Crystal & Space group & Case & Method & Result & observed \\
\hline
O8 Pb3 Zn2 & C2/m & - & r2SCAN & elastic shear modulus 39 GPa; Young's modulus 105 GPa & - \\
Cr3 Mn3 O8 & C2/m & - & r²SCAN+U & atomic volume 10.9 Å³/atom & - \\
Al12 Mo1 & Im$\bar{3}$ & - & r²SCAN, with independent particles & 248 nm k value of the film 3.25; refractive index n of the film at 248 nm 1.03 & - \\
Al1 Ba1 La1 O4 & P2$_1$2$_1$2$_1$ & - & r²SCAN+rVV10 & bulk modulus K 118 GPa & - \\
Ca1 O6 V2 & C2/m & - & HSE06 & formation energy -2.69 eV per atom & formation enthalpy = -2329 kJ/mol (298 K, Kubaschewski's thermochemical tables) \\
Al1 O6 Sc3 & R$\bar{3}$ & pair: Al Sc & a learned potential & ML-potential energy change for the most favourable interchange of two atoms (ML-relaxed cells, not DFT-relaxed) 0.93 eV; E(lowest other ordering) − E(crystal) from an ML potential (ML-relaxed cells without DFT relaxation, smallest cells only unless clearly negative in another) 42 meV per atom & - \\
Ru2Ge3 & P-4c2 & - & r2SCAN & atomic volume 15.3 Å³/atom & volume = 14.76 Å³/atom (diffraction) \\
(010)-oriented Ag2 Mg1 surface & Cmcm & - & r2SCAN & E$_{surf}$ 0.89 J m⁻² & - \\
Hf1 Se8 Sr6 & Fm$\bar{3}$m & - & r2SCAN & formation energy -2.20 eV per atom & - \\
Se2 Te1 Zn3 & Cc & gap: own, wavelength: 589, thickness: 500 & r²SCAN with independent particles and r²SCANh's gap, where absorption reaches 1 per μm & absorption onset (α = 1 μm⁻¹) 2.37 eV & - \\
Mg3Ag2 & I4/mmm & - & r2SCAN & formation energy -0.18 eV per atom & - \\
Na1 O4 Sc1 Sn1 & Pmc2$_1$ & - & HSE06 & computed band-gap energy 4.56 eV & - \\